| Crystal | Space group | Theory | Remark | Cell volume per atom [Å³ per atom] | lab value |
|---|---|---|---|---|---|
| HfSeH2 | R-3m | r2SCAN+D3(BJ) | - | 12.7 | - |
| tetragonal Sr3BeN2O | P4/mmm, No. 123 | r2SCAN+rVV10 | - | 17.0 | - |
| Au7Ag2In2 | C2/m | DFT-PBEsol | - | 18.7 | - |
| orthorhombic SrNi2Ge2 | Fmmm, No. 69 | HSEsol | - | 17.3 | - |
| monoclinic BaIn2O4 | P2_1/m, No. 11 | DFT (r2SCAN) | - | 15.8 | BaIn2O4 (P21/c): volume 14.68 Å³/atom (diffraction) |
| orthorhombic Au2CdSiSe4 | Pmn2_1, No. 31 | PET-OMat-S+D3(BJ) (machine-learned potential) | - | 24.6 | - |
| Ba2NH | P-3m1 | DFT (r2SCAN) | - | 23.0 | Ba2NH (R-3m): volume 23.97 Å³/atom (293 K, diffraction) |
| orthorhombic Ir2Si | Pnma, No. 62 | DFT-PBEsol | - | 13.3 | - |
| tetragonal Ba4YO5 | I4, No. 79 | DFT (r2SCAN) | - | 19.6 | - |
| orthorhombic Bi2SnO5 | Cmc2_1, No. 36 | DFT-PBEsol | - | 15.5 | - |
| rhombohedral Ti3AlN | R-3m, No. 166 | DFT (r2SCAN) | - | 14.0 | - |
| rhombohedral LaNiAl4Ge2 | R-3m, No. 166 | r2SCAN+rVV10 | - | 19.3 | - |
| monoclinic CuPtCo2O4 | P2/m, No. 10 | DFT-PBEsol | - | 9.9 | - |
| monoclinic Ga2Al3PSb3As | C2, No. 5 | DFT-PBEsol | doubtful: it relaxed to a cell whose proportions differ from the given one's by over 8% | 25.8 | - |
| LaZrPd2Sb2 | P-3m1 | r2SCAN+SOC | - | 22.7 | - |
| rhombohedral CuCNSe | R3m, No. 160 | PET-OMat-S (machine-learned potential) | - | 20.2 | - |
| tetragonal BaSrPo2 | P4/mmm, No. 123 | DFT (r2SCAN) | - | 43.6 | - |
| Nb3PdS6 | R-3 | PET-OMAD-S (machine-learned potential) | - | 17.6 | - |
| PdNiPtSi2 | Pmc21 | mBEEF | - | 12.9 | - |
| tetragonal HfPdNi | I4mm, No. 107 | DFT-PBEsol | - | 15.1 | - |
| tetragonal MgSc2Au2 | P4/mbm, No. 127 | PET-OMat-S (machine-learned potential) | - | 20.8 | - |
| tetragonal MoRh2Zn | P4/mmm, No. 123 | DFT-PBEsol | - | 13.8 | - |
| tetragonal LuPb2 | I4/mmm, No. 139 | r2SCAN+SOC | - | 27.8 | volume 30.03 Å³/atom (diffraction) |
| orthorhombic Sn4Cd2Te3S3 | Amm2, No. 38 | HISS | - | 27.4 | - |
| BaCaZnP2 | Cmc21 | DFT (r2SCAN) | - | 24.9 | - |
| Cs2MnSnTe4 | Fddd | SevenNet-0 (machine-learned potential) | - | 44.7 | volume 41.67 Å³/atom (diffraction) |
| hexagonal Y2RhGa3 | P6_3/mmc, No. 194 | PET-OMAD-S (machine-learned potential) | - | 18.1 | - |
| tetragonal PtAu | P4/nmm, No. 129 | EAM (force field) | - | 17.0 | - |
| orthorhombic Cu3NiAl6 | Amm2, No. 38 | DFT (r2SCAN) | - | 13.5 | - |
| orthorhombic Ba6Mg2In | Fmmm, No. 69 | DFT-PBEsol | - | 45.4 | - |
| Be4Zn3CdS2Te6 | Fmm2 | hybrid DFT (HSE06) | - | 23.9 | - |
| hexagonal Ru3Ga | P6_3/mmc, No. 194 | hybrid DFT (HSE06) | - | 13.5 | - |